PBE+D4 run on HgCdSTe (P2), P_{Te} (next to 2 Cd and 2 Hg), substitution level 1/6 (remark: doubtful: it includes the strain energy of another functional's geometry) finished: substitutional energy = 1.16 eV
PBE run on ZrWGa6 (C2/m) finished: lattice constant a = 9.643 Å, b-axis lattice constant = 3.866 Å, unit-cell parameter c = 7.682 Å, conventional unit cell angle β = 113.3 °
LDA run on ordered HfS1.5Se0.5 (Cm), two-dimensional structure, 1L nanosheet finished: electron effective mass m* = 0.36 m_0
PET-OMat-S (machine-learned potential) run on Al2GaSc2N5 (Imm2) finished: G_Hill = 70.67 GPa, modulus of elasticity (Hill average) = 184.5 GPa, largest normal-mode wavenumber at the simulation cell's Brillouin-zone center = 705.4 cm-1, VRH Poisson's ratio = 0.305, isotropic aggregate V_P = 8.143 km s⁻¹, v_t (polycrystal) = 4.311 km s⁻¹
PBE run on LiCa4GaAs4 (Cm), (010) surface, 4.2 Å film finished: specific surface energy = 0.65 J/m2
LDA run on ordered MoSe0.5Te1.5 (P21/m), two-dimensional structure, 1L nanosheet (remark: doubtful) finished: ionization energy = 5.26 eV
PBE run on Cu5Ca (P6/mmm) finished: density of states within about 0.4 eV of the Fermi energy = 0.407 states/eV per atom
PBE run on cubic perovskite ZrBaO3 finished: static dielectric constant ε_0 = 76.2 [observed: static permittivity = 43 (perovskite, 298 K)]
r2SCAN run on SiGe (R-3m), (0001) surface, 12.9 Å film, hydrogen-capped finished: ionization energy = 4.79 eV
PBEsol run on rutile SnO2 (P42/mnm), (001) surface, 4.8 Å film finished: ionization energy = 6.25 eV [observed: SnO2 (rutile, P42/mnm): ionisation energy = 8.5 eV]
AM05 run on GeSi2 (001) (C2/c), 9.7 Å thick hydrogen-passivated film finished: ionization energy = 4.39 eV
PW91 run on Na2Li2ScNbN4 (Pm) finished: electron effective mass m* = 0.44 m_0